According to PBE, AgAu4In (space group P-6m2) has a volume of 18.9 Å³ per atom. According to AM05, Hf2TiO6 (space group P-3m1) (at 20 GPa) has a volume of 9.4 Å³ per atom. According to PET-OMat-S (machine-learned potential), Zn4HfGeSi2N8 (space group P1) has a volume of 11.6 Å³ per atom. At the PBE+D3(BJ) level, WMo3S8 (space group Imm2) ((010) biaxial strain, ε = +1.6%) shows a volume of 17.8 Å³ per atom. According to PBEsol, In2GaSb3 (space group Imm2) has a volume of 32.5 Å³ per atom. According to SevenNet-l3i5 (machine-learned potential), NbVCo3Cu3 (space group P-4m2) has a volume of 12.0 Å³ per atom. According to RPBE, Ca2SbF (space group P4/mmm) has a volume of 26.2 Å³ per atom. At the SevenNet-l3i5 (machine-learned potential) level, MgZnGe2O6 (space group R3) (ε_[11-20] = -2.4%, uniaxial) shows a volume of 10.1 Å³ per atom. At the PBEsol level, silica (SiO2) (space group P6222) (ε_[1-100] = -0.75%, uniaxial) shows a volume of 13.8 Å³ per atom. Measurements on unstrained SiO2 (P6222) find a volume of 13.23 Å³/atom (diffraction). According to PW91, In4As3P (space group P-43m) ((001) biaxial strain, ε = +2.4%) has a volume of 29.2 Å³ per atom. At the PET-MAD-S 1.6+D3(BJ) (machine-learned potential) level, aluminum antimonide (AlSb) ((111) biaxial strain, ε = +1%) shows a volume of 29.5 Å³ per atom. Measurements on unstrained AlSb (F-43m) find a volume of 28.86 Å³/atom (diffraction). According to MACE-MPA-0 (machine-learned potential), SnGe5 (space group P3m1) (at 3 GPa) has a volume of 24.2 Å³ per atom.